DFT results

formula	space group	theory	remark	bulk modulus divided by modulus of rigidity	speed of sound (longitudinal) [km/s]	speed of sound (transverse waves) [km/s]	average elastic wave velocity vm [km/s]	θD [K]	minimum phonon thermal conductivity [W/(m·K)]	experiment
Y2CO	R-3m	r²SCAN	-	1.40	6.97	4.22	4.66	559	1.4	-
CaCN2	Pnma	r²SCAN	-	2.41	6.54	3.38	3.78	467	1.3	-
Sc5S2	C2/c	r²SCAN	metallic, and in good metals electrons carry most of the heat	2.70	5.80	2.89	3.24	354	0.87	-
BaCa5Te6	C2/m	r2SCAN+rVV10	-	1.59	4.01	2.34	2.60	239	0.46	-
ScIr3Si7	R-3c	r²SCAN	metallic, and in good metals electrons carry most of the heat	1.53	6.61	3.91	4.33	525	1.3	-
SrRhSb2	Cmcm	r2SCAN+rVV10	metallic, and in good metals electrons carry most of the heat	2.98	3.85	1.85	2.08	210	0.48	-
BaAlGe	P-6m2	r²SCAN	metallic, and in good metals electrons carry most of the heat	1.28	4.63	2.86	3.16	308	0.62	-
ZrTaNb4	C2/m	r²SCAN	metallic, and in good metals electrons carry most of the heat	6.29	4.45	1.61	1.83	205	0.60	-
C22H20N2O3	P1	r2SCAN+rVV10	-	2.77	3.63	1.79	2.01	285	0.91	-
Mn3Ni	I4/mmm	r²SCAN	metallic, and in good metals electrons carry most of the heat	1.84	5.22	2.93	3.26	409	1.1	-
LaMgMnSi2	I-4m2	r²SCAN	metallic, and in good metals electrons carry most of the heat	1.25	5.96	3.71	4.09	449	1.0	-
CaZn2GaGe	Imm2	r²SCAN	metallic, and in good metals electrons carry most of the heat	1.51	4.75	2.82	3.12	349	0.82	-
MgHg3Te4	P-43m	r2SCAN+rVV10	-	3.19	2.94	1.38	1.56	142	0.30	-
MgSO4·5H2O	P-1	r2SCAN+rVV10	-	2.15	5.78	3.10	3.46	508	1.6	-
Rh2O3(II)-type Al2O3	-	r²SCAN	-	1.56	10.8	6.35	7.04	1035	3.2	Al2O3 (R-3c): transverse speed of sound 6.35 km/s (Voigt-Reuss-Hill average of measured elastic constants); Al2O3 (phase not stated): longitudinal speed of sound 10.822 km/s (ceramic), Debye temperature 923 K (approximate)
Cs3Cu8Se6	C2/m	r²SCAN	metallic, and in good metals electrons carry most of the heat	2.19	3.21	1.71	1.91	202	0.46	-
HfPdAg	Cmcm	r²SCAN	metallic, and in good metals electrons carry most of the heat	2.62	4.33	2.18	2.44	280	0.72	-
Y10In3Bi3	P-62m	r²SCAN	metallic, and in good metals electrons carry most of the heat	1.46	4.21	2.52	2.78	269	0.54	-
Pd3Au2Sb2	C2/m	r²SCAN	metallic, and in good metals electrons carry most of the heat	9.58	3.31	1.00	1.14	129	0.43	-
NaPO3	P-1	r²SCAN	-	1.76	5.65	3.21	3.57	457	1.2	-
Mg2PdGa2	C2/m	r²SCAN	metallic, and in good metals electrons carry most of the heat	3.32	4.36	2.02	2.28	257	0.67	-
Ca2Rh3P3	Pmmn	r²SCAN	metallic, and in good metals electrons carry most of the heat	1.93	6.17	3.42	3.80	443	1.1	-
Ti2CuN	Cmcm	r²SCAN	metallic, and in good metals electrons carry most of the heat	1.97	7.13	3.92	4.37	568	1.6	-
La3AsP2	I4/mmm	r2SCAN+rVV10	metallic, and in good metals electrons carry most of the heat	1.60	5.06	2.95	3.27	320	0.66	-